monoclinic MgCdHgZnTe4 (space group C2); PBEsol+D3(BJ); theoretical electronic band gap: 1.08 eV
triclinic In4Ga2AsP2Sb3 (space group P1); DFT-LDA; In4Ga2P3Sb3–In4Ga2As3Sb3 mixing energy (C2 endmembers as reference): -0.602 meV per atom
rhombohedral Ge3Si (space group R-3m); GGA-PBE; theoretical widest band gap in the vicinity of the Fermi level: 0.259 eV; theoretical energy separation between the highest filled and lowest empty states: 0.259 eV
monoclinic CoFe (space group C2/m), (100) face, slab thickness = 4.2 Å; PW91; electronic density of states near the Fermi level (within about 0.2 eV): 1.490 states/eV per atom; spin polarization P close to the Fermi level: -77.04 %; largest local spin magnetic moment μ_spin: 2.862 μ_B
TiPtSe2Te2 (space group Pm), sheet, 1 layer; r2SCAN+D3(BJ); average distance from each atom to its closest neighbor: 2.568 Å; thickness d from the bottommost to the topmost atom: 3.487 Å; unit-cell edge length a: 3.719 Å; lattice constant b: 6.217 Å
monoclinic FePdSi2 (space group P2_1), (001) face, slab thickness = 18.7 Å; optB86b-vdW (remark: doubtful); theoretical electronic band gap: 0.00 eV
rhombohedral Sc3BIn (space group R-3m); r²SCAN; unit-cell edge length a: 6.631 Å; length of lattice vector c: 8.111 Å; D_calc: 4.201 g/cm^3; average distance from each atom to its closest neighbor: 2.537 Å; average distance from In to its 12 nearest neighbors: 3.314 Å
monoclinic AsP (space group C2); HSEsol; theoretical electronic band gap: 0.00 eV; vs experiment: P0.5As0.5 (alloy, Cmce): band gap = 0.26 eV (absorption edge from polarised infrared reflection)